At the r2SCAN+rVV10 level, Mo substituting for Sb in SnSb2Te4 (space group R-3m) (1 in 8) shows a computed largest gap near EF of 0.338 eV and a computed gap between the highest occupied and lowest unoccupied levels of 0.338 eV.

According to DFT-r2SCAN, a neutral Mg-on-In antisite (site 1 of 2) in MgIn2HfO6 (space group R3) (40-atom cell) has a computed largest gap near EF of 3.365 eV and a computed gap between the highest occupied and lowest unoccupied levels of 0.000 eV.

At the CAM-B3LYP level, the point defect Va_O[0] (next to 1 Al) in Mg2InAl3O8 (space group #12) (28-atom cell) shows a computed largest gap near EF of 6.589 eV and a computed gap between the highest occupied and lowest unoccupied levels of 6.589 eV.

According to DFT-HSE06, CsRbAg2ZrTe4 (space group P2) has a computed largest gap near EF of 2.100 eV and a computed gap between the highest occupied and lowest unoccupied levels of 2.100 eV.

According to LC-ωPBE, Ir substituting for V in B-V2O5 (space group C2/c) (1 in 8) has a computed largest gap near EF of 7.189 eV, a computed gap between the highest occupied and lowest unoccupied levels of 7.189 eV, a net spin magnetic moment per cell of 2 μ_B and a largest on-site spin moment of 0.888 μ_B. Experimentally, V2O5 (Pmmn) has a band gap of 2.17 eV (n-type, bulk oxide).

According to r2SCAN+rVV10, the point defect N_O in CsCoC4O4 (space group #82) (1 in 16) has a computed largest gap near EF of 2.464 eV and a computed gap between the highest occupied and lowest unoccupied levels of 1.145 eV.

At the DFT-PBEsol level, a neutral Te-on-Se antisite (site 4 of 5) in Zn6Se5Te (space group Cm) (36-atom cell) shows a computed largest gap near EF of 1.038 eV and a computed gap between the highest occupied and lowest unoccupied levels of 1.038 eV.

According to DD-PBE0, the point defect Au_Sn in cassiterite (SnO2) (12.5% Au) (remark: doubtful: a missing or small moment may come from starting with too little spin, or none) has a computed largest gap near EF of 1.317 eV, a computed gap between the highest occupied and lowest unoccupied levels of 0.000 eV, a net spin magnetic moment per cell of 0.000 μ_B and a largest on-site spin moment of 0.000 μ_B. In the lab, SnO2 (P42/mnm) shows a band gap of 3.6 eV (n-type).

According to GW (G₀W₀@r2SCAN), Sc3InAl2N6 (space group #12) has a computed largest gap near EF of 2.444 eV and a computed gap between the highest occupied and lowest unoccupied levels of 2.444 eV.

According to DFT-HSE06, the point defect Sr_K in orthorhombic perovskite KNbO3 (1 in 6) has a computed largest gap near EF of 2.969 eV and a computed gap between the highest occupied and lowest unoccupied levels of 0.000 eV.

According to r2SCANh, the point defect Va_Te[0] (site 4 of 9) in Sc2Bi3SbTe9 (space group #1) (30-atom cell) has a computed largest gap near EF of 0.877 eV and a computed gap between the highest occupied and lowest unoccupied levels of 0.877 eV.

According to DFT-HSE06, ordered Mg0.25Hg0.75Se (space group #121) has a computed largest gap near EF of 0.772 eV and a computed gap between the highest occupied and lowest unoccupied levels of 0.772 eV.

At the DFT-HSE06 level, the point defect Te_Se (5-fold site) in BaBiSe3 (space group #2) (1 in 18) shows a computed largest gap near EF of 1.495 eV and a computed gap between the highest occupied and lowest unoccupied levels of 1.495 eV. Experimentally, undoped BaBiSe3 (orthorhombic BaBiSe3 type, P212121) has a band gap of 0.9 eV (powder, 300 K, diffuse reflectance).

According to DFT-HSE06, the point defect In_Cd in ordered Cd0.4Zn0.6O (space group #166) (1 in 8) has a computed largest gap near EF of 1.280 eV and a computed gap between the highest occupied and lowest unoccupied levels of 0.000 eV. As measured, Cd0.4Zn0.6O (alloy, wurtzite, P63mc) has an optical gap of 2.95 eV (direct, electrodeposited polycrystalline film, optical transmission).

According to DFT-HSE06, the point defect P_As in chalcopyrite ZnSnAs2 (1 in 16) has a computed largest gap near EF of 0.755 eV and a computed gap between the highest occupied and lowest unoccupied levels of 0.755 eV. Measurements on undoped ZnSnAs2 (I-42d) find a band gap of 0.73 eV.

At the DFT-HSE06 level, the point defect S_O in Cs2WO2F4 (space group #12) (1 in 8) shows a computed largest gap near EF of 3.201 eV and a computed gap between the highest occupied and lowest unoccupied levels of 3.201 eV.

At the DFT-HSE06 level, a nanosheet of HfSSe shows a computed largest gap near EF of 1.470 eV and a computed gap between the highest occupied and lowest unoccupied levels of 1.470 eV.

At the DFT-HSE06 level, the point defect Cl_Se (next to 4 Zn) in MgZn2SSe2 (space group #44) (1 in 10) shows a computed largest gap near EF of 2.784 eV and a computed gap between the highest occupied and lowest unoccupied levels of 0.000 eV.

At the rev-vdW-DF2 level, GeSi11 (space group #157) shows a computed largest gap near EF of 0.586 eV and a computed gap between the highest occupied and lowest unoccupied levels of 0.586 eV.

At the HSE06+D3(BJ) level, the point defect P_As in SbAsTe3 (space group #62) (1 in 8) shows a computed largest gap near EF of 0.623 eV and a computed gap between the highest occupied and lowest unoccupied levels of 0.623 eV.

At the HSE12 level, the point defect Va_Te[0] (next to 2 Ba and 3 La) in BaLaAuTe3 (space group #11) (24-atom cell) shows a computed largest gap near EF of 0.554 eV, a net spin magnetic moment per cell of 2 μ_B and a largest on-site spin moment of 0.115 μ_B.

According to DFT-HSE06, the point defect In_Zn in chalcopyrite ZnSnP2 (space group #122) (25% In) has a computed largest gap near EF of 1.271 eV and a computed gap between the highest occupied and lowest unoccupied levels of 0.000 eV. In the lab, undoped ZnSnP2 (I-42d) shows a band gap of 1.66 eV.

At the HSE03 level, P substituting for N in CaMg2N2 (space group P-3m1) (1 in 18) shows a computed largest gap near EF of 2.733 eV and a computed gap between the highest occupied and lowest unoccupied levels of 2.733 eV. When undoped CaMg2N2 (trigonal P-3m1) is measured, the band gap is 3.2 eV (powder, 300 K, diffuse reflectance).

According to DFT-HSE06, the point defect Va_Pb[0] (site 1 of 3) in ordered PbS0.8Te0.2 (space group #71) (30-atom cell) has a computed largest gap near EF of 1.188 eV and a computed gap between the highest occupied and lowest unoccupied levels of 0.000 eV.